First-principles data

According to r²SCAN, monoclinic LaMoN₃ (space group No. 11) has a calculated E_gap of 1.64 eV.
At the r²SCAN level, the (100) surface of alpha-Sr2VO4 (space group I4/mmm) (3.8 Å film) shows a calculated E_gap of 0.00 eV. Experimentally, Sr2VO4 (I4/mmm) has a band gap of 0.2 eV (film, optical conductivity).
According to mBEEF, the (112̄0) surface of trigonal Cd₂CsP₂Rb (space group No. 164) (film thickness 6.6 Å) has a calculated E_gap of 1.03 eV.
At the MS0 level, MgZn2S2Te (space group Imm2) shows a calculated E_gap of 1.74 eV.
At the HSE level, the (112̄0) surface of rhombohedral ordered In₀.₇₅Al₀.₂₅P (space group No. 166) (film thickness 5.7 Å) shows a calculated E_gap of 0.00 eV. Experimentally, In0.75Al0.25P (alloy, P63mc) has a band gap of 2.05 eV (nanostructure, 300 K, cathodoluminescence).
At the r²SCAN level, the (100) surface of orthorhombic BiNa₂Rb (space group No. 59) (film thickness 10.9 Å) shows a calculated E_gap of 0.44 eV.
According to r²SCAN, CaMgLa2 (space group P4/mmm) has a calculated E_gap of 0.00 eV.
According to HSEsol, tetragonal CdPd₆Pt₂Zn₃ (space group No. 107) has a calculated E_gap of 0.00 eV.
At the HSE level, monoclinic In₆Pt₇RhSc₂ (space group No. 6) shows a calculated E_gap of 0.00 eV.
According to evGW@r2SCAN, trigonal As₂CsNa₂Rb₃ (space group No. 156) has a calculated E_gap of 0.87 eV.
At the r2SCAN+SOC level, Be2Zn3SSe4 (space group Cm) shows a calculated E_gap of 2.67 eV.
At the GGA-PBEsol level, the (101) surface of tetragonal AgZr₄ (space group No. 87) (film thickness 7.1 Å) shows a calculated E_gap of 0.00 eV.
According to PBEsol+SOC, the (110) surface of IrCo4 (space group I4/m) (7.9 Å film) has a calculated E_gap of 0.00 eV.
According to HSE12, the (110) surface of SrCaGa2 (space group Amm2) (9.1 Å film) has a calculated E_gap of 0.00 eV.
At the DFT-LDA level, orthorhombic Al₃Ba₆InO₁₂ (space group No. 38) shows a calculated E_gap of 1.09 eV.
At the HSE level, the (010) surface of monoclinic Al₂As₄Ba₂Sr (space group No. 12) (film thickness 4.2 Å) shows a calculated E_gap of 1.85 eV.